Task: estimate the DFT-PBE result for Ge3Si (P1).
Answer: calculated widest gap in the density of states around EF 0.276 eV and calculated gap between the highest occupied and lowest unoccupied levels 0.276 eV

Q: What does DFT (LDA) give for NiPS3 (C2/m)?
A: The calculated widest gap in the density of states around EF is 0.239 eV and the calculated gap between the highest occupied and lowest unoccupied levels is 0.239 eV.
When NiPS3 (C2/m) is measured, the optical gap is 1.8 eV (roughly, the onset of absorption above weak d–d peaks, between 10 and 400 K, by spectroscopic ellipsometry, on a single crystal).

Q: What does EAM (force field) give for a (001)-oriented Ag3Au surface (Pmmn) (t_film = 5.0 Å)?
A: The surface energy per unit area is 1.01 J/m².

Q: What does DFT-PBE give for a (001)-oriented gamma-TaNO surface (t_film = 19.2 Å) (remark: doubtful: it includes the strain energy of another functional's geometry)?
A: The surface energy per unit area is 1.08 J/m².

Task: estimate the PBE0@PBE result for a (100)-oriented LaSi2TaO8 surface (I-4m2) (t_film = 10.3 Å).
Answer: calculated Eg 5.70 eV

Task: estimate the DFT-PBEsol result for Ni9Fe2Mn (P4/mmm).
Answer: formation energy from the elements -0.09 eV atom⁻¹

Q: What does DFT-PBEsol give for a (001)-oriented diamond cubic Si surface (H-capped slab of thickness 9.5 Å)?
A: The nucleus-to-nucleus film thickness excluding hydrogen atoms is 8.087 Å and the shortest distance between non-H atoms is 2.338 Å.

Task: estimate the PET-OMAD-S (machine-learned potential) result for Zn2SO (P4/mmm).
Answer: cell volume per atom 12.9 Å3/atom

Q: What does DFT-PBEsol give for a (0001)-oriented beta-Ge3N4 surface (t_film = 4.6 Å)?
A: The average distance from each atom to its closest neighbor is 1.788 Å, the separation of the film's two opposite outermost atomic planes is 3.850 Å and the smallest interatomic separation is 1.730 Å.

Task: estimate the MACE-MPA-0 (machine-learned potential) result for a (110)-oriented NiVSi surface (F-43m) (t_film = 3.9 Å).
Answer: surface energy per unit area 1.82 J/m²

Q: What does DFT-PBEsol give for the (100) surface of Na2PdAs2 (Cmcm) (6.0 Å film) (remark: doubtful: it includes the strain energy of another functional's geometry)?
A: The surface energy per unit area is 0.23 J/m².

Task: estimate the SevenNet-0 (machine-learned potential) result for ordered Sn0.125Si0.875C (R3m).
Answer: Voigt–Reuss–Hill shear modulus 108.2 GPa, VRH-averaged elastic modulus E 273.4 GPa, elastic tensor component C11 332.3 GPa, elastic tensor component C12 120.7 GPa, elastic tensor component C13 105.3 GPa and elastic tensor component C33 407.8 GPa